First-principles data

At the r2SCAN meta-GGA level, Ce<sub>2</sub>Te<sub>7</sub>O<sub>17</sub>Cl<sub>2</sub> in P2/c, No. 13 shows a volume per atom of 17.7 Å³ per atom. Experiment gives it a volume of 17.18 Å³/atom (100 K, diffraction).

According to r2SCAN+rVV10, RhAgRb<sub>2</sub>Cl<sub>6</sub> in Fm-3m, No. 225 has a volume per atom of 24.8 Å³ per atom.

According to r2SCAN meta-GGA, Cu2GeS3 in P31m has a volume per atom of 18.5 Å³ per atom.

According to r2SCAN meta-GGA, BaBiTaO6 in P-31c has a volume per atom of 16.6 Å³ per atom.

According to r2SCAN meta-GGA, CeMnAl2 in No. 63 has a volume per atom of 18.2 Å³ per atom.

According to r2SCAN+rVV10, Cs4MnS4 in P42/nmc has a volume per atom of 35.3 Å³ per atom.

At the r2SCAN meta-GGA level, InZn<sub>2</sub>Rh<sub>4</sub>Fe in P4/mmm, No. 123 shows a volume per atom of 14.1 Å³ per atom.

At the r2SCAN meta-GGA level, SnMnPd<sub>2</sub> in P4/mmm, No. 123 shows a volume per atom of 16.5 Å³ per atom. When SnMnPd2 (Fm-3m) is measured, the volume is 16.25 Å³/atom (diffraction).